cadmium titanium oxide in P6$_{3}$/mmc; HSEsol; volume per atom: 11.9 A^3/atom [experiment: CdTiO3 (Pna21): volume 11.03 Å³/atom (diffraction)]
Cs$_{3}$Pd$_{3}$In$_{5}$ in P-6m2; r2SCAN+rVV10; D$_{calc}$: 4.65 g cm⁻³; E$_{coh}$ per atom: 2.98 eV atom⁻¹; density of states at the Fermi level: 0.491 per eV per atom
half-Heusler HfRhSb in F-43m, neutral Rh vacancy; r²SCAN; change in net spin moment caused by a single vacancy: 0.00 Bohr magnetons
Ta6CN2 in P-31m; GGA-PBEsol; bulk elastic modulus: 298 GPa
Fe$_{2}$NiPd in Pmma; r²SCAN; largest atomic magnetic moment: 3.12 Bohr magnetons; saturation magnetic polarisation J$_{s}$: 1.66 T; magnitude of the spin polarisation of the Fermi-level density of states: 41 %; E(lowest non-FM order) − E(FM): 10.4 meV per magnetic atom
AgScS$_{2}$ in P3m1; r²SCAN; net magnetization: 0.00 μB/atom
MnGeO$_{4}$ in Cmmm; r2SCAN+U; bulk elastic modulus: 251 GPa
Ir$_{36}$Zn$_{21}$Al$_{12}$Si$_{3}$H in Cm, spin-restricted; r²SCAN; theoretical bandgap: 0.00 eV
KIn3Cr2V2Cl12 in C2; r²SCAN; bulk elastic modulus: 34 GPa
(100) Cs$_{6}$Tl$_{2}$YTe$_{4}$F$_{23}$ surface in C2/m; band alignment in G0W0 (on r2SCAN's bands); G₀W₀ ionization energy (IE) of the lowest-energy facet: 7.13 eV; G0W0 electron affinity: 1.74 eV
(011) TaW$_{3}$Ir$_{4}$Pt$_{4}$ surface in Amm2; r²SCAN; γ$_{surf}$: 2.69 J m⁻²
(0001) CaBiCoSc$_{2}$I$_{4}$ surface in R3m, spin-restricted; r2SCAN+rVV10; γ$_{surf}$: 0.10 J m⁻²
Ca$_{3}$Ge$_{4}$S$_{7}$ in R3; r2SCAN+rVV10; D$_{calc}$: 3.42 g cm⁻³; energy above the convex hull of competing phases: 117 meV atom⁻¹; E$_{coh}$ per atom: 4.30 eV atom⁻¹
GdMg11FeSi11O36 in Pm; r²SCAN (remark: the magnetic order is undecided); net magnetization: 0.03 μB/atom
ordered BaGe$_{1.5}$Si$_{0.5}$ in P-3m1; r2SCAN+rVV10; theoretical bandgap: 0.00 eV
(110) TiRuTe surface in F-43m; r²SCAN; ionization potential (IP): 4.11 eV
platinum(IV) oxide in Pa-3; B3LYP; theoretical bandgap: 1.50 eV [experiment: PtO2 (P-3m1): band gap 1.3 eV (film, optical)]
InGa$_{3}$Se$_{5}$ in P1, start: r²SCAN; G₀W₀@r2SCAN; minimum direct G0W0 band gap (r2SCAN starting point): 3.20 eV; G₀W₀/r²SCAN gap difference E$_{g}$(direct) − E$_{g}$(fundamental): 0.07 eV
MgMo$_{3}$Te$_{4}$ in P-1; r²SCAN; bulk elastic modulus: 47 GPa
Ir$_{6}$ZnGa$_{2}$Al$_{3}$ in Immm; r²SCAN; volume per atom: 13.5 A^3/atom
Hg9O2F14 in P-3; r2SCAN+rVV10; formation energy from the elements: -1.46 eV atom⁻¹
NiPtSi$_{2}$ in Pmn2$_{1}$; r²SCAN; bulk elastic modulus: 183 GPa
K$_{2}$VO(P$_{2}$O$_{7}$) in P4bm; r2SCAN+U; interstitial lithium storage capacity: 82 mAh/g
(010) Mg$_{9}$Be surface in Pmmn; r²SCAN (remark: on (010), next to Be and Mg); E$_{FS}$(H$_{2}$ dissociation, adjacent fragments, r²SCAN): -0.43 eV